HSE06@PBE run on Mo4SSe7 [#156], biaxially strained by -1.6% in the (0001) plane finished: calculated band gap = 1.08 eV
HSE03 run on MnSb2Se4 [#12], alternating spin-up and spin-down (001) planes finished: calculated band gap = 0.90 eV [experiment: MnSb2Se4 (C2/m): band gap 0.31 eV (powder, infrared diffuse reflectance)]
GW (G0W0 from PBE) run on AlTaO4 [#115] finished: calculated band gap = 4.55 eV
GFN1-xTB (tight binding) run on zinc-blende AlAs, +1.2% strain applied along the [001] axis finished: volume = 21.8 Å³ per atom [experiment: unstrained AlAs (F-43m): volume 22.67 Å³/atom (diffraction)]
r²SCAN run on Sr2HfTiO6 [#38], +3% shear deformation between [001] and [100] finished: energy relative to the unstrained cell = 3.440 meV/atom, shear stress = 2.807 GPa
PBE+D3(BJ) run on HfSn3Se8 [#164], -3.6% biaxial (0001) strain at constant perpendicular cell length (remark: doubtful: the gap is so narrow that the bands may be crossed or inverted) finished: calculated band gap = 0.13 eV
LDA run on RuCoAl2 [#123], biaxially strained by -0.8% in the (001) plane finished: density of states within about 0.2 eV of the Fermi level = 0.578 states/eV per atom, mean Fermi velocity = 3.867 10⁵ m/s
LDA run on SiSn [P3m1] finished: volume = 26.6 Å³ per atom